Calculated properties

Compound  Symmetry  Case  Theory  Remark  Result  experimental value
InO3Sb  R3m  -  HSE06  -  calculated smallest direct gap 4.970 eV; hole mass (harmonic mean over directions) 1.936 m_e  -
Mo  Im-3m  -0.8% biaxial strain in the (110) plane  r²SCAN  -  density of states within about 0.2 eV of the Fermi level 0.570 states/eV per atom; mean Fermi velocity 8.346 10⁵ m/s; Drude plasma energy (mean over directions) 8.758 eV; resistivity times mean free path, ρλ (mean over directions) 6.162 10⁻¹⁶ Ω m²; energy relative to the unstrained cell 2.857 meV/atom; mean in-plane stress, positive in tension -3.887 GPa  Mo (Im-3m): product of resistivity and mean free path 6.2 10⁻¹⁶ Ω m² (film, 295 K, by Fuchs' model, Fuchs-Sondheimer fit of resistivity against thickness); unstrained Mo (Im-3m): plasma energy 7.5 eV
KLiSe2Zn  I-4m2  -  PET-OMAD-S (machine-learned potential)  -  shear modulus (Hill average) 15.41 GPa; Young's modulus (Hill average) 39.02 GPa; elastic constant C11 70.93 GPa; elastic constant C12 8.50 GPa; elastic constant C13 13.00 GPa; elastic constant C33 43.67 GPa  -
Cd3MgS2Te2  R3m  -  BEEF-vdW  -  volume 31.0 Å³/atom  -
Y2C  Cmcm  -  MACE-MPA-0 (machine-learned potential)  -  volume 23.3 Å³/atom  Y2C (R-3m): volume 22.71 Å³/atom (diffraction)
KTlI2  R3m  -  WC  -  elastic constant C13 12.92 GPa; elastic constant C33 28.29 GPa; elastic constant C44 10.59 GPa; Poisson's ratio (Hill average) 0.336; longitudinal speed of sound in a polycrystal 2.140 km/s; transverse speed of sound in a polycrystal 1.065 km/s  -
AlCsH6LiRb  P3m1  -  DD-r²SCANH  -  calculated smallest direct gap 5.210 eV  -
Ag3Al2Sr  P6/mmm  -  GGA-PBEsol  -  volume 20.1 Å³/atom  -
AuIn2  Fm-3m  -  BEEF-vdW  without LO-TO splitting  highest zone-center phonon 100 cm-1  -
CrTe2  P6_3/mmc  -  HSE06  not the ground state; doubtful  calculated smallest direct gap 0.930 eV  -
BaCaMg  P4/nmm  -  r²SCAN  -  resistivity at 300 K 42.2 μΩ cm  -
FeCo2Ga  Fm-3m  -  PET-OMat-S (machine-learned potential)  -  lowest optical phonon at the zone centre (negative if imaginary) 209.3 cm⁻¹  -
Si4TiZr3  Pm  -  AM05  -  density of states within about 0.2 eV of the Fermi level 0.289 states/eV per atom  -
Ta2NiAl3  R-3m  -  LDA  -  density of states within about 0.2 eV of the Fermi level 0.519 states/eV per atom  -
Mg4SeTe3  I-42m  +0.8% biaxial strain in the (001) plane  GW (G₀W₀@PBE)  -  calculated smallest direct gap 3.471 eV  -
AgLa2Rh2  P2/m  (001) in-plane biaxial strain of +1.2%  vdW-DF  -  density of states within about 0.2 eV of the Fermi level 0.589 states/eV per atom  -
ZrHfSe4  C2/m  -  rVV10  without LO-TO splitting  highest zone-center phonon 225 cm-1  -
InWN3  R3c  on the lattice of YWN3  r²SCAN  -  static dielectric constant 47.1  -
AgAs4BaLi3Sr3  Cm  -  MS1  doubtful  electron effective mass 0.40 m_e  -
N2Zr3  R-3c  -  r²SCAN  -  density of states within about 0.2 eV of the Fermi level 0.418 states/eV per atom  -
Ba2Rh2Si3Ge3  C2  -2.25% uniaxial strain along [001]  PBEsol+SOC  -  density of states within about 0.2 eV of the Fermi level 0.420 states/eV per atom  -
Fe3Si2W  P4/mmm  uniaxially strained by +0.75% along [100]  r²SCAN  without LO-TO splitting  highest zone-center phonon 470 cm-1  -
O6Pb2TiZr  Pm  -  MACE-MPA-0 (machine-learned potential)  doubtful: it relaxed to a cell whose proportions differ from the given one's by over 8%  formation energy -2.51 eV/atom  -
GeO2  Fddd  -  r²SCAN  -  volume 10.4 Å³/atom  GeO2 (P42/mnm): volume 9.26 Å³/atom (diffraction)